We ran HSE06+D3(BJ) on Se1 Ta1 Te3 Zr1 (P3m1) and found that its cell volume per atom is 25 Å3/atom.
When Cl6 S1 Tl2 (Immm) (on the lattice of K2SCl6) is calculated with r2SCAN (remark: without LO-TO splitting), the highest Γ-point phonon frequency is 333 cm⁻¹.
We ran r2SCAN on Ba1 Br1 K1 Se1 (P4/mmm) (on the lattice of KBaSeCl) and found that its ⟨d_NN⟩ is 3.249 Å and its mean Br-site bond distance (CN = 6) is 3.255 Å.
When FeTeSe (Pmn21) is calculated with PET-OMat-S (machine-learned potential) (remark: without LO-TO splitting), the highest Γ-point phonon frequency is 276 cm⁻¹.
When Ag2 Pd1 Pt5 (Immm) (+1.6% uniaxial strain along [001]) is calculated with r2SCAN, the a-axis lattice constant is 5.504 Å, the unit cell dimension b is 5.519 Å, the c is 8.242 Å, the crystal density is 17.21 g cm⁻³, the ⟨d_NN⟩ is 2.752 Å and the smallest first-neighbour distance of silver is 2.752 Å.
When Ta1 V2 (I4/mmm) is calculated with SCAN+rVV10, the cell volume per atom is 15 Å3/atom. Experimentally, Ta1 V2 (Fd-3m) has a volume of 15.29 Å³/atom (diffraction).
When Al2 Ca1 Te4 (P4/nbm) is calculated with PBEsol (remark: doubtful), the mean high-frequency relative permittivity is 8.779 and the directionally averaged long-wavelength refractive index is 2.963.
When B2 Mg1 O6 Si1 (R-3) is calculated with PBEsol, the cell volume per atom is 8 Å3/atom.
When Cl1 Cs2 I3 Zn1 (Immm) is calculated with r2SCAN+D4 (remark: without LO-TO splitting), the highest Γ-point phonon frequency is 124 cm⁻¹.
We ran r2SCAN+SOC on Co1 Fe2 Ge1 (F-43m) and found that its calculated bandgap is 0.0 eV.
We ran r2SCAN on Be1 Cd2 Hg1 S4 (R3m) and found that its crystal density is 5.157 g cm⁻³, its ⟨d_NN⟩ is 2.370 Å, its a-axis lattice constant is 3.961 Å, its c is 40.01 Å and its mean Cd-site bond distance (CN = 4) is 2.507 Å.
When Cs1 F5 K2 Rb2 (C2/m) (-3% uniaxial strain along [001]) is calculated with r2SCAN+D3(BJ)-ATM, the strain-induced change in total energy is 1.519 meV per atom and the uniaxial normal stress (compression negative) is -0.719 GPa.
We ran HSE06 on As2 Gd6 P1 Sb3 (C2/m) and found that its calculated bandgap is 0.0 eV.
We ran r2SCAN on Ag1 Al1 Zn2 (Pmmn) and found that its cell volume per atom is 15 Å3/atom.
When D022 TaNi3 (I4/mmm) (-3.6% biaxial strain in the (001) plane, other dimensions held) is calculated with BEEF-vdW, the min. optical phonon freq. at Γ (imag. as negative) is 166.6 cm⁻¹.
When Bi1 K1 S1 Te1 (R3m) is calculated with HSE06, the calculated bandgap is 2.1 eV.
We ran PET-MAD-S 1.6 (machine-learned potential) on InGa3P2Sb2 (P-4m2) (-1% biaxial strain in the (001) plane) and found that its strain-induced change in total energy is 1.459 meV per atom and its average in-plane stress (tensile positive) is -0.914 GPa.
We ran HSE06 on Ba1 Li2 O4 Ti1 (I-42m) (-0.75% uniaxial strain along [001]) and found that its calculated bandgap is 6.1 eV.
When Ni1 Pt1 Ru2 (Pmm2) is calculated with MACE-MPA-0 (machine-learned potential), the heat of formation is 0.0 eV/atom.
We ran PET-OMat-S (machine-learned potential) on Cs4Sr4P2BiAs (I4mm) and found that its cell volume per atom is 43 Å3/atom.
We ran vdW-DF3-opt1 on F6 In1 La1 (Fm-3m) (+1% biaxial strain in the (001) plane) and found that its min. optical phonon freq. at Γ (imag. as negative) is 21.72 cm⁻¹.
We ran optB88-vdW on Ir2 Mg1 Sn2 (P-3m1) (remark: doubtful: it includes the strain energy of another functional's geometry) and found that its heat of formation is -0.3 eV/atom.
We ran PBEsol on Li2HgSiS3Se (Cm) and found that its min. optical phonon freq. at Γ (imag. as negative) is 46.80 cm⁻¹, its mean high-frequency relative permittivity is 6.020 and its directionally averaged long-wavelength refractive index is 2.454.
We ran PBEsol on CaSF (C2/m) (remark: doubtful: it relaxed to a cell whose proportions differ from the given one's by over 8%) and found that its heat of formation is -2.7 eV/atom.
We ran r2SCAN on InGa3N4 (Amm2) (-1% biaxial strain in the (001) plane) and found that its cell volume per atom is 12 Å3/atom.
We ran r2SCAN on Al1 As1 In1 Sb1 (Pmm2) (-3.6% biaxial strain in the (100) plane) and found that its cell volume per atom is 27 Å3/atom.
When In1 Ru2 Y3 (P4/mmm) is calculated with r2SCAN, the (ρλ)_c is 13.20 10⁻¹⁶ Ω m².
We ran PBEsol on Al2 N4 Sc1 Y1 (P4mm) and found that its min. optical phonon freq. at Γ (imag. as negative) is -195.1 cm⁻¹.
We ran r2SCAN on SrMnRhP2 (I-4m2) and found that its min. optical phonon freq. at Γ (imag. as negative) is 101.8 cm⁻¹.
When Mn3 Pt2 (P4/mmm) is calculated with r2SCAN (remark: not the ground state), the net magnetic moment μ is 2.6 μ_B/atom.
When Nb3Mn (Cmmm) is calculated with PBEsol, the min. optical phonon freq. at Γ (imag. as negative) is 114.6 cm⁻¹.
When Au1 Cu3 (I4/mmm) is calculated with PET-MAD-S 1.6 (machine-learned potential), the cell volume per atom is 13 Å3/atom. As measured, Au1 Cu3 (Pm-3m) has a volume of 13.08 Å³/atom (diffraction).